formula, space group, system, functional, remark, result, experiment
tetragonal NaLi2AgI4, "I-42m, #121", uniaxial [110] strain of -3%, PBEsol, without LO-TO splitting, highest optical phonon frequency at Γ 290 cm-1, -
rhombohedral Cd2Mg5O7, "R3m, #160", -, PBEsol, -, reciprocal of the direction-averaged inverse hole effective mass 1.165 m₀; modulus of rigidity (Hill average) 33.66 GPa; Young's modulus (Voigt–Reuss–Hill average) 91.78 GPa; elastic modulus C11 166.3 GPa; elastic modulus C12 80.97 GPa, -
orthorhombic HfRhPdAg, "Pmmm, #47", -, r²SCAN, -, E_form -0.62 eV per atom, -
tetragonal ZnTl2SnAs4, "I-42m, #121", keeping the ZnIn2SnAs4 lattice, PET-OMat-S (machine-learned potential), without LO-TO splitting, highest optical phonon frequency at Γ 217 cm-1, -
tetragonal YHfIn2, "P4/mmm, #123", -, r²SCAN, -, density ρ 8.627 g/cm^3; average nearest-neighbour interatomic distance 3.109 angstrom; lattice constant a 3.780 angstrom; c-axis length 6.695 angstrom; average distance from the In site to its 13 nearest neighbors 3.330 angstrom, -
monoclinic ordered K0.5Na0.5InI2, "P2/m, #10", -, PBEsol, -, volume per atom 39.2 A^3/atom, -
beta-cristobalite SiO2, "I-42d, #122", -, PBEsol, -, volume per atom 15.3 A^3/atom, SiO2 (P3121): volume 12.62 Å³/atom (diffraction)
tetragonal Au2Cu2SnSb, "I4mm, #107", -1% biaxial strain parallel to (001), r²SCAN, -, lowest zone-center optical phonon frequency (negative if imaginary) 29.85 cm-1, -
In2Ga3AlP6, P3m1, -, GFN1-xTB (tight binding), -, elastic modulus C44 26.32 GPa; Poisson's ratio (Hill) 0.302; empirical Vickers hardness estimate 4.896 GPa; polycrystalline longitudinal sound velocity 5.425 km s⁻¹; transverse elastic wave velocity in the polycrystal 2.891 km s⁻¹; θD from the mean sound velocity 336.9 K, -
SrAu2Si2, I4/mmm, -, WC, -, density of states N(E) averaged over approximately EF ± 0.2 eV 0.310 states/eV per atom, -
KLaS2, R-3m, -3% uniaxial strain along [1-100], revTPSS, -, volume per atom 28.8 A^3/atom, "unstrained KLaS2 (R-3m): volume 28.79 Å³/atom (300 K, diffraction)"
monoclinic ordered SrSe0.4S0.4Te0.2, "Cm, #8", -, BEEF-vdW, doubtful, me* 0.43 m₀, -
Ca2PtAu, P4/mmm, -, HSE06, -, volume per atom 22.7 A^3/atom, -
orthorhombic NbWSiP, "Imm2, #44", -, r²SCAN, -, E_form -0.55 eV per atom, -
orthorhombic AuAs, "Imma, #74", -, PBEsol, without LO-TO splitting, highest optical phonon frequency at Γ 250 cm-1, -
tetragonal LaRuIrB2, "I-4m2, #119", keeping the LaRuCoB2 lattice, HSE06, -, density of states N(E) averaged over approximately EF ± 0.2 eV 0.188 states/eV per atom, -
trigonal Hf2N, "P-3m1, #164", -, TM, -, E_form -1.34 eV per atom, -
orthorhombic TaH, "Cccm, #66", -, PET-OMAD-S (machine-learned potential), without LO-TO splitting, highest optical phonon frequency at Γ 1544 cm-1, -
tetragonal PdNi2Ga, "P4/mmm, #123", -, LAK, -, magnetic moment per atom 0.25 μ_B/atom, -
monoclinic Cu3SbTe4, "C2/m, #12", -, HSE12, -, volume per atom 24.0 A^3/atom, -
monoclinic ordered In0.25Ga0.75As0.25Sb0.75, "Cm, #8", under 1.5 GPa, PBEsol, -, density of states N(E) averaged over approximately EF ± 0.2 eV 0.382 states/eV per atom, -
orthorhombic YZn2GaAl, "Imm2, #44", -, PBEsol, -, intrinsic resistivity at 300 K 12.0 μΩ-cm, -
monoclinic LuGa3SiGe3O14, "C2/m, #12", -, r²SCAN, -, mean nearest-neighbour (NN) distance of lutetium for a coordination number of 2 2.254 angstrom; mean nearest-neighbour (NN) distance of gallium for a coordination number of 2 1.988 angstrom, -
rhombohedral ordered TiNiGe0.5Si0.5, "R3m, #160", -, HSE06, -, volume per atom 14.4 A^3/atom, -